DFT results

tetragonal ordered In₀.₅Ga₀.₅N (#115) by PBE+D3 -> calculated smallest direct gap 0.256 eV [experiment: In0.5Ga0.5N (alloy, wurtzite, P63mc): band gap = 1.75 eV (film, 295 K, optical absorption)]
rhombohedral Ge1 Hf1 O6 Zn2 (#146) by HSE06@PBE -> calculated smallest direct gap 4.987 eV
orthorhombic antimony telluride (#62) by HSE06@PBE -> calculated smallest direct gap 0.779 eV
cubic Ba2 Mg1 O6 Te1 (#225) by GW (G0W0@PBE) -> calculated smallest direct gap 4.233 eV
anatase titanium dioxide (#141) by B3LYP -> calculated smallest direct gap 4.237 eV [experiment: smallest direct gap = 3.98 eV (anatase, experiment quoted from earlier work)]
alpha-cadmium sulfate (#31), -1.5% (001) biaxial strain by WC -> calculated smallest direct gap 3.216 eV
fluorite-type SiO2 (Fm-3m) by PBE+D3(BJ) -> calculated smallest direct gap 2.002 eV [experiment: SiO2 (P42/mnm): optical gap = 8.75 eV (single crystal, 290 K, optical absorption threshold)]
orthorhombic ordered Ga₀.₅Al₀.₅P₀.₅Sb₀.₅ (#25) by LDA -> calculated smallest direct gap 0.394 eV
Ge4SSe2Te (Pm), +2% biaxial strain in the (001) plane, other dimensions held by r2SCAN -> calculated smallest direct gap 0.915 eV
SnO (Cmc21), at 6 GPa by GW (G0W0@PBE) -> calculated smallest direct gap 1.538 eV [experiment: SnO (P4/nmm) at ambient pressure: smallest direct gap = 2.5 eV]
trigonal Al2 S5 Zn2 (#164) by HSE06 -> calculated smallest direct gap 1.818 eV
monoclinic ordered W₀.₂₅Mo₀.₇₅Se₀.₇₅S₀.₇₅Te₀.₅ (#6), +1.5% (001) biaxial strain by LAK -> calculated smallest direct gap 0.559 eV
rhombohedral Hf1 O3 Zn1 (#161) by HSE06 -> calculated smallest direct gap 5.161 eV
tetragonal O6 Pb2 Sn1 Ti1 (#107), +1% (001) biaxial strain by PBE -> calculated smallest direct gap 2.160 eV
ferroelectric orthorhombic hafnium oxide by HSE06@PBE -> calculated smallest direct gap 6.584 eV [experiment: HfO2 (phase not stated): smallest direct gap = 5.9 eV]
trigonal ordered In₀.₅Ga₀.₅P (#156), -4.5% biaxial strain parallel to (0001), zero out-of-plane strain by PBE0 -> calculated smallest direct gap 2.646 eV [experiment: unstrained In0.5Ga0.5P (alloy, F-43m): band gap = 1.9 eV (298 K, direct, random alloy (disordered Ga/In))]